First-principles data

Within MACE-MPA-0 (machine-learned potential), trigonal MgCdZnSe3 [P3m1, #156] is found to have a volume of 21.3 Å³ per atom.
Within PW91, tetragonal Sr2TiNbS6 [P4/mmm, #123] is found to have a volume of 22.5 Å³ per atom.
Within r2SCAN, a sheet of GaN is found to have an ionization energy of 5.53 eV.
Within PBEsol, trigonal CoNi5O6 [P-3m1, #164] (-1.2% (0001) biaxial strain) is found to have a lattice constant a of 2.868 Å, a lattice constant c of 14.69 Å, a density of 7.114 g/cm³, a mean distance to the nearest neighbour of 2.056 Å, a shortest distance from Co to its first shell of neighbours of 2.090 Å and a longest distance from Co to its first shell of neighbours of 2.090 Å.
Within r2SCAN, tetragonal potassium cobalt fluoride [P4/mmm, #123] (external pressure of 3 GPa) (remark: doubtful: the run may have ended in a false, metastable or unconverged electronic or spin state) is found to have a density of states within about 0.4 eV of the Fermi level of 0.685 states/eV per atom and a largest spin moment on one atom of 2.725 μB. Experiment gives KCoF3 (P4/mmm) at ambient pressure an ordered moment of 3.33 μB (powder, for Co, neutron diffraction).
Within PBE, hexagonal Ti2SeS [P-6m2, #187] is found to have a volume of 16.0 Å³ per atom.
Within GFN1-xTB (tight binding), hexagonal WMoSe4 [P-6m2, #187] (+2.4% (0001) biaxial strain) is found to have a volume of 20.2 Å³ per atom.
Within PBEsol, TiSiO4 [C2] is found to have a lattice constant a of 14.32 Å, a lattice constant b of 5.108 Å, a lattice constant c of 9.316 Å, a density of 2.599 g/cm³, a mean distance to the nearest neighbour of 1.692 Å and a β of the conventional cell of 128.0 °.
Sc3In2N5 [I4/mmm] was studied in PBE, where its lattice constant a equals 3.244 Å, its lattice constant c equals 23.03 Å, its density equals 5.953 g/cm³, its mean distance to the nearest neighbour equals 2.249 Å, its shortest distance from N to its first shell of neighbours equals 2.200 Å and its longest distance from N to its first shell of neighbours equals 2.387 Å.
Within CHGNet 0.3.0 (machine-learned potential), tetragonal AgInBi2O7 [I-4m2, #119] (external pressure of 2.5 GPa) is found to have a volume of 15.4 Å³ per atom.
wurtzite ZnSe [P63mc] (+3% biaxial strain in the (0001) plane, other dimensions held) was studied in PBE, where its energy relative to the unstrained cell equals 15.46 meV/atom and its mean in-plane stress, positive in tension equals 3.590 GPa.
Within LDA, cubic TiCo [Pm-3m, #221] (remark: doubtful) is found to have a magnetic moment of 0.00 μB per atom.
trigonal MgHgZnO3 [P3m1, #156] was studied in MACE-MPA-0 (machine-learned potential), where its volume equals 14.1 Å³ per atom.
An ultrathin sheet of HfTiSe4 was studied in PET-OMat-S (machine-learned potential), where its lowest optical phonon at the zone centre (negative if imaginary) equals -88.58 cm⁻¹.
Within HSE06, an ultrathin sheet of Zr2N2ClBr (remark: doubtful) is found to have an electron affinity of 4.53 eV.
β-NaFeO2-type magnesium silicon nitride (+2% strain along the [100] axis, no transverse cell relaxation) was studied in PBE, where its hole mass (harmonic mean over directions) equals 1.422 m_e, its energy relative to the unstrained cell equals 3.957 meV/atom and its uniaxial stress, positive in tension equals 5.981 GPa.
monoclinic Li3V2SbO6 [C2/m, #12] was studied in r2SCAN, where its magnetic moment equals 0.33 μB per atom.
Within PBEsol, trigonal Mg3SbBi [P3m1, #156] (-1.6% (0001) biaxial strain) is found to have a lowest optical phonon at the zone centre (negative if imaginary) of 67.58 cm⁻¹.
hexagonal NaLiS2 [P6_3/mmc, #194] was studied in PBE, where its lowest optical phonon at the zone centre (negative if imaginary) equals -54.08 cm⁻¹.
orthorhombic SnPb7 [Pmm2, #25] was studied in revTPSS, where its calculated band gap equals 0.00 eV.
hexagonal ThGa2 [P6/mmm, #191] (-0.75% (0001) biaxial strain) was studied in r2SCAN, where its lowest optical phonon at the zone centre (negative if imaginary) equals 29.24 cm⁻¹.
Within PET-MAD-S 1.6+D3(BJ) (machine-learned potential), monoclinic SnGeF8 [C2/m, #12] is found to have a shear modulus (Hill average) of 45.64 GPa, a Young's modulus (Hill average) of 106.7 GPa and a Poisson's ratio (Hill average) of 0.169.
Within MACE-MPA-0 (machine-learned potential), cubic CuIn5O8 [F-43m, #216] is found to have a lowest optical phonon at the zone centre (negative if imaginary) of 58.03 cm⁻¹.
orthorhombic FeIrNi2 [Pmm2, #25] (external pressure of 12 GPa) was studied in r2SCAN, where its density of states within about 0.2 eV of the Fermi level equals 0.698 states/eV per atom, its spin polarisation near the Fermi level equals -1.05 % and its largest spin moment on one atom equals 3.164 μB.